DFT results

Compound & Symmetry & Case & measured & Method & Remark & Result \\
\hline
chalcopyrite ZnSiP2 & I-42d & - & electron mass = 0.4 m_e (single crystal) & DFT (r2SCAN) & - & average electron effective mass 0.34 m_0 \\
WHfO$_5$ & Pmn2$_1$, No. 31 & - & - & HSE06@PBE & - & theoretical minimum direct band gap 2.579 eV \\
Al$_3$InAs$_4$ & Cm, No. 8 & - & - & DFT (PBEsol) & - & volume per atom 24.1 Å³/atom \\
Pb$_2$Ge & Fm$\bar{3}$m, No. 225 & - & - & PET-MAD-S 1.6 (machine-learned potential) & - & C11 50.77 GPa; C12 37.23 GPa; C44 -4.11 GPa \\
W6Cr7 & R-3m & - & - & DFT (PBE) & - & formation enthalpy 0.06 eV/atom \\
Hf$_2$SSe$_3$ & P$\bar{3}$m1, No. 164 & P-3m1 order with 12% unlike pairs & - & PET-MAD-S 1.6+D3(BJ) (machine-learned potential) & - & volume per atom 24.4 Å³/atom \\
PdPt$_3$Ge$_2$Si$_2$ & Pm, No. 6 & +1.6% uniaxial strain along [001], other dimensions held & - & DFT (PBEsol) & - & theoretical energy gap 0.00 eV \\
γ-Si$_3$N$_4$ & Fd$\bar{3}$m, No. 227 & - & formation enthalpy = -776 kJ/mol, or -1.149 eV/atom (powder, oxide melt drop solution calorimetry) & DFT (PBE) & doubtful: it includes the strain energy of another functional's geometry & formation enthalpy -0.85 eV/atom \\
TiAl$_2$SrO$_6$ & P4/mmm, No. 123 & - & - & DFT (PBEsol) & - & mass density 4.834 g/cm^3; mean NN distance 1.960 Å; lattice parameter a 3.662 Å; length of lattice vector c 7.311 Å; mean Sr-site bond distance (CN = 12) 2.712 Å \\
Zn$_3$MgS$_4$ & P3m1, No. 156 & +0.75% biaxial strain in the (0001) plane & - & r2SCAN+D3(BJ) & - & strain energy E$_s$ 1.027 meV per atom; ⟨σ$_∥$⟩ (tension positive) 1.085 GPa \\
Pb$_2$Ru$_3$La & P6/mmm, No. 191 & at 6 GPa & - & vdW-DF2 & - & mean density of states in a window of roughly ±0.2 eV centred on E$_F$ 1.104 states/eV per atom; maximum local spin moment 0.000 Bohr magnetons \\
NbAs & I4$_1$md, No. 109 & - & band gap = 0 eV (metallic, no gap) & revPBE & - & theoretical energy gap 0.00 eV \\
ZrAl$_2$SrO$_6$ & I$\bar{4}$2m, No. 121 & - & - & DFT (PBEsol) & - & softest optical mode frequency at q = 0 (negative if unstable) -232.6 cm^-1; average high-frequency dielectric constant 4.684; orientationally averaged refractive index in the long-wavelength limit 2.164; extraordinary minus ordinary refractive index 0.071 \\
BiTaO$_4$ & Cmcm, No. 63 & - & BiTaO4 (Pnna): volume = 13.72 Å³/atom (diffraction) & PET-MAD-S 1.6 (machine-learned potential) & - & volume per atom 14.0 Å³/atom \\
Co & Fm$\bar{3}$m, No. 225 & - & Debye temperature = 410 K (cubic) & PBE+rVV10L & - & θ$_D$^el 512.8 K \\
BiNaS$_2$ & I4$_1$/amd, No. 141 & -1.2% uniaxial strain along [100] & - & DFT-LDA & - & length of lattice vector c 11.46 Å; mass density 5.576 g/cm^3; mean NN distance 2.756 Å; minimum distance from S to its nearest neighbors 2.756 Å; maximum distance from S to its first-shell neighbors 2.954 Å; average transverse strain 0.190 % \\
TiSi$_3$Ge$_4$ & P$\bar{4}$3m, No. 215 & - & - & GW (G₀W₀@PBE) & - & theoretical energy gap 0.55 eV \\
NiRu & R$\bar{3}$m, No. 166 & +1.6% biaxial strain in the (0001) plane & - & PET-OMat-S (machine-learned potential) & - & volume per atom 12.7 Å³/atom \\
NaCl-type NaBr & - & at 4 GPa & NaBr (Fm-3m) at ambient pressure: band gap = 7.7 eV (single crystal) & hybrid DFT (HSE06) & - & theoretical energy gap 5.77 eV \\
Co$_6$TaTi & P4/mmm, No. 123 & +3.6% uniaxial strain along [100] & - & RPBE & - & volume per atom 12.2 Å³/atom \\
MoSeTe & P$\bar{6}$m2, No. 187 & - & - & HSE06@PBE & - & theoretical energy gap 1.07 eV \\
Ga$_2$AlIn$_3$P$_6$ & P31m, No. 157 & +1% biaxial strain in the (0001) plane & - & PBE+D4 & - & directionally averaged hole effective mass (harmonic mean) 0.234 m_0 \\
rock-salt ZrN & Fm-3m & at 8 GPa & ZrN (Fm-3m) at ambient pressure: volume = 11.99 Å³/atom (diffraction) & TPSS & - & volume per atom 11.8 Å³/atom \\
Cd2BiCl & R-3m & - & - & DFT (PBE) & - & mass density 6.662 g/cm^3; mean NN distance 3.057 Å; lattice parameter a 4.372 Å; length of lattice vector c 21.20 Å; mean Bi-site bond distance (CN = 6) 3.032 Å \\